Calculated properties

Formula & Space group & System & measured & Functional & Remark & Result \\
\hline
Sn2Cu5S7 & C2, No. 5 & - & volume 19.59 Å³/atom (293 K, diffraction) & r2SCAN meta-GGA & - & volume 19.5 Å³ per atom \\
Ni2La2Te & P63/mmc, No. 194 & - & - & r²SCAN+rVV10 & - & density 7.03 g/cm³; energy above competing phases 35 meV/atom; cohesive energy 5.02 eV/atom; states at Fermi level 0.81 per eV per atom \\
NaCl-type BaO & - & - & band gap 4.2 eV (single crystal) & HSE06 hybrid DFT & - & calculated band gap 3.27 eV \\
Ir3Ni2Sr & P6/mmm, No. 191 & (30-31) surface, spin polarization neglected & - & r2SCAN meta-GGA & - & surface energy 2.00 J/m² \\
NiTmGe2 & Cmcm, No. 63 & - & - & r2SCAN meta-GGA & 4f moments left out & magnetic moment 0.00 μB per atom \\
BiAg3Cl6 & R-3, No. 148 & - & - & r2SCAN meta-GGA & - & distance from the electrons' edge to the other spin's 0.00 eV; electrons' distance to the next band at their edge 1.17 eV; holes' least distance to the next band, among the states near their edge 0.36 eV; hole mass in the lightest direction 1.11 mₑ; hole mass in the heaviest direction 1.27 mₑ; distance from the holes' edge to the other spin's 0.00 eV \\
GaNb4C2 & Cmcm, No. 63 & (131) surface & - & DFT (PBEsol) & - & surface energy 2.59 J/m² \\
GaAl4Sb5 & Imm2 & (100) surface & - & the study of adsorption in HSE06 (starting from r²SCAN+rVV10's structures) & - & adsorption energy of H by HSE06 0.52 eV \\
AgPS & I-4 & - & - & HSE06 hybrid DFT & - & calculated band gap 2.18 eV \\
HfNb2Tc & Immm & - & - & r2SCAN meta-GGA & - & magnetic moment 0.00 μB per atom \\
Ag2HgGeSe2S2 & C2 & (20-1) surface & - & r²SCAN+rVV10 & perhaps lowered by a distortion & surface energy 0.45 J/m² \\
Th3P2Te & P-3m1 & - & - & r2SCAN meta-GGA & - & shear modulus 41 GPa; Young's modulus 108 GPa \\
TiPb3O6 & Cmc21, No. 36 & - & - & HSE06 hybrid DFT & - & calculated band gap 1.96 eV \\
Ni3Fe5 & Cmmm, No. 65 & (001) surface & - & r2SCAN meta-GGA & - & surface energy 2.38 J/m² \\
BiCa2Na3O6 & Fddd, No. 70 & - & volume 13.41 Å³/atom (294 K, diffraction) & r2SCAN meta-GGA & - & volume 13.3 Å³ per atom \\
ZnCuLa & P-62m, No. 189 & - & - & r2SCAN meta-GGA & - & bulk modulus 60 GPa \\
Mo2Hg2TeO9 & P21/c, No. 14 & - & - & r²SCAN+rVV10 & - & formation energy -1.54 eV per atom \\
LiNbO3-type ZnSnO3 & R3c & (11-20) surface & - & r²SCAN+rVV10 & - & ionization energy 7.23 eV \\
scheelite-type CrSrO4 & - & - & - & r²SCAN+U & - & shear modulus 32 GPa; Young's modulus 85 GPa \\
MnVB3 & Cmcm, No. 63 & - & - & r2SCAN meta-GGA & - & density 5.55 g/cm³; cohesive energy 5.82 eV/atom; states at Fermi level 0.237 per eV per atom \\
KMn5Se6O18 & C2/c, No. 15 & - & - & r²SCAN+U & - & shear modulus 26 GPa; Young's modulus 66 GPa \\
NiFe8 & C2/m, No. 12 & (20-1) surface & - & r2SCAN meta-GGA & - & surface energy 2.67 J/m² \\
BeZnSi2N4 & I-4, No. 82 & - & - & evGW0 from r²SCAN & - & least direct gap by evGW0 5.85 eV \\
SnGa2MgN4 & Pmn21, No. 31 & (010) surface & - & r2SCAN meta-GGA & - & surface energy 1.73 J/m² \\